Calculated properties

| Crystal | Symmetry | Case | Functional | Remark | Formation enthalpy [eV per atom] | experiment |
|---|---|---|---|---|---|---|
| Cs2SnI6 | Fm-3m | - | DFT-LDA | - | -1.31 | - |
| TaIrSi2 | Pmn2_1 | - | revPBE | doubtful: it includes the strain energy of another functional's geometry | -0.37 | - |
| Mg4TeS3 | Pm-3m | - | GGA-PBEsol | - | -1.20 | - |
| hafnium titanate | C2/m | - | MACE-MPA-0+D3(BJ) (machine-learned potential) | - | -3.47 | HfTiO4 (orthorhombic alpha-PbO2 type, disordered, Pbcn): formation enthalpy = -2034 kJ/mol (powder, 298 K, oxide-melt solution calorimetry with tabulated oxide enthalpies) |
| InGaAl4B2P8 | Pm | - | GGA-PBE | - | -0.33 | - |
| CuPt-ordered InGaP2 | R3m | - | MACE-MPA-0 (machine-learned potential) | - | -0.30 | - |
| Hf2Te2H3F | Fmmm | - | PET-MAD-S 1.6 (machine-learned potential) | - | -0.76 | - |
| InGaPAs | Cm | - | GGA-PBEsol | - | -0.24 | - |
| WMo2ReS8 | Pm | - | PBE+D3(BJ) | - | -0.85 | - |
| TaSiC2 | P3m1 | - | SevenNet-l3i5 (machine-learned potential) | - | -0.01 | - |
| BaPb | Cmcm | - | PET-MAD-S 1.6 (machine-learned potential) | - | -0.81 | formation enthalpy = -150 kJ/mol |
| HfZrTi6Si8 | Cmmm | - | GGA-PBE | doubtful: it includes the strain energy of another functional's geometry | -0.49 | - |
| SnGe2O6 | C2 | - | MACE-MPA-0+D3(BJ) (machine-learned potential) | - | -1.74 | - |
| CsKS3 | Cmc2_1 | - | SevenNet-l3i5 (machine-learned potential) | - | -0.83 | - |
| cubic perovskite caesium lead chloride | - | - | DFT-LDA | - | -1.64 | - |
| NbSSe | R3m | sheet, 1-layer-thick film | MACE-MPA-0 (machine-learned potential) | doubtful: it includes the strain energy of another functional's geometry | -0.94 | - |
| indium(II) selenide | R3m | - | PBE+D3 | doubtful: it includes the strain energy of another functional's geometry | -0.55 | formation enthalpy = -118 kJ/mol (at 298 K) |
| W2SeTe3 | C2/m | sheet, 1 layer | rev-vdW-DF2 | - | -0.08 | - |
| Cd3SSeTe | Imm2 | - | MACE-MPA-0 (machine-learned potential) | - | -0.57 | - |
| B2Al2AsPSb2 | R3m | - | GGA-PBEsol | - | 0.00 | - |
| In3GaP4 | P-43m | - | PET-MAD-S 1.6 (machine-learned potential) | - | -0.39 | - |
| HfTi3O8 | I-42m | - | GGA-PBE | doubtful: it includes the strain energy of another functional's geometry | -3.04 | - |
| PbSb2Te4 | R-3m | - | r²SCAN | doubtful: it includes the strain energy of another functional's geometry | -0.23 | - |
| SnGeSi6O16 | C2/m | - | GGA-PBEsol | - | -2.42 | - |